r²SCAN+rVV10 predicts that Sc3Bi2Te in C2/m has a G of 40 GPa and an E of 99 GPa.
the study of adsorption in HSE06+D4 (starting from r²SCAN+rVV10's structures) predicts that a Sb3AsS6(010) slab in Pmc21 has a HSE06-D4 adsorption energy of CO of -0.35 eV.
DFT (r2SCAN) predicts that Sc3TaN4 in P63/mmc has a K_0 of 252 GPa.
DFT (r2SCAN) predicts that interstitial Cl in HfNb3C4 in Pm-3m (remark: with one C atom pushed out of its site, with the framework broken) has a binding energy (BE) of one additional Cl atom of -4.54 eV.
r²SCAN+rVV10 predicts that an AgAsS2(0001) slab in R-3 has a surface energy of 0.36 J/m2.
r²SCAN+DMFT at 600 K with a fixed double counting gives CsCl-type CoGa (double counting: fixed, kelvin: 600, wavelength: 633) a paramagnetic gap from the DMFT optics calculation of 0.0 eV, a DMFT reflectance at 633 nm of 47 %, a DMFT absorption coefficient at 633 nm of 50.7 per μm, a DMFT optical spectral weight below 0.5 eV relative to band theory of 84 %, a solar absorptivity of the planar metal surface from dynamical mean-field theory of 49 % and a DMFT-calculated visible light transmission (VLT) through a 10 nm metal layer of 39 %.
DFT (r2SCAN) gives LuCu2Ga in P63/mmc a ΔH_f of -0.39 eV/atom.
r²SCAN+U+rVV10 gives a schafarzikite-type NiSb2O4(100) slab a surface energy of 0.72 J/m2.
r²SCAN+D4 gives ZrTe3 in P21/m a magnetization M of 0.00 μB/atom.
hybrid DFT (HSE06) predicts that calcium ferrite-type CaAl2O4 in Pnma has a magnetization M of 0.00 μB/atom.
r²SCAN+rVV10 gives CoSbS in P213 a crystal density of 7.20 g cm⁻³, an energy above the convex hull of competing phases of 18 meV per atom and a cohesion energy of 3.98 eV/atom. When it is measured, the density is 7.08 g/cm³ (ullmannite type, 298 K, high-pressure modification, X-ray density).
r²SCAN+rVV10 predicts that Hf7TiO16 in P1 has a crystal density of 9.90 g cm⁻³, an energy above the convex hull of competing phases of 31 meV per atom and a cohesion energy of 7.83 eV/atom.
G0W0@r²SCAN gives SrGaH5 in Pnma a theoretical electronic energy gap E_g in the G0W0 approximation of 5.77 eV.
r²SCAN+rVV10 gives BaSm2Se4 in Pnma a cell volume per atom of 29.8 Å3/atom.
DFT (r2SCAN) gives LaSnBi in Cmcm a r²SCAN adsorption energy of H of -0.38 eV.
DFT (r2SCAN) predicts that a neutral vacancy on the Y sublattice in YZrCo6 in R3m (μ_Y at the Y-rich limit) has a defect formation energy of 1.57 eV.
hybrid DFT (HSE06) predicts that Ba4In6O13 in Iba2 has a smallest vertical energy difference, up to 5 eV, between the electron band and the next band near the conduction band edge in HSE06 of 1.53 eV.
DFT (r2SCAN) predicts that a Ta6NbW3(31-1) slab in P21/m has a surface energy of 2.81 J/m2.
r²SCAN+U gives GeV3O9 in P-1 a G of 34 GPa and an E of 83 GPa.
band alignment in G0W0 (on r²SCAN's bands) predicts that a MgBe2Se3(100) slab in Cmc21 has a G₀W₀ ionisation potential (IP) of 7.62 eV and an EA (G0W0, most stable surface) of 2.43 eV.
PBE0 with 5% exact exchange gives Ge4Se3S in Pmn21 (share: 5) a PBE0 bandgap (5% HF exchange) of 0.97 eV. When GeS0.25Se0.75 (alloy, Pnma) is measured, the band gap is 1.27 eV (nanostructure, diffuse reflectance).
DFT (r2SCAN) gives UPt8 in I4/mmm a particle elongation (Gibbs–Wulff construction) of 1.05, an ECS flatness of 1, an area fraction of the dominant facet family in the Wulff shape of 40.2 %, an area-weighted mean surface energy from the Wulff construction of 1.68 J/m2, a formation energy ΔE_f for a 5 nm crystallite of -0.224 eV/atom and a sphericity Ψ of the equilibrium particle shape of 0.95.
r²SCAN+rVV10 predicts that Ba3ScBi3 in Cmce has a magnetization M of 0.00 μB/atom.
r²SCAN+rVV10 predicts that Ti8O13 in R-3 has a crystal density of 4.11 g cm⁻³, an energy above the convex hull of competing phases of 51 meV per atom and a cohesion energy of 6.87 eV/atom.